Computed values

compound  system  functional  result  experiment
K2NiF4-type Ca₂SiO₄  +2% biaxial strain in the (110) plane  r2SCAN  volume 11.0 Å³ per atom  unstrained Ca2SiO4 (P21/c): volume 12.32 Å³/atom (diffraction)
3C-AlN  -  TPSS  Poisson's ratio (Hill average) 0.249; Vickers hardness (empirical estimate) 18.30 GPa; longitudinal speed of sound in a polycrystal 10.60 km/s; transverse speed of sound in a polycrystal 6.131 km/s; elastic Debye temperature 923.7 K  AlN (P63mc): Poisson's ratio 0.25 (ceramic, hot-pressed), longitudinal speed of sound 10500 m/s (ceramic), Debye temperature 950 K; AlN (wurtzite, P63mc): Knoop hardness 1200 kgf/mm² (300 K), transverse speed of sound 6333 m/s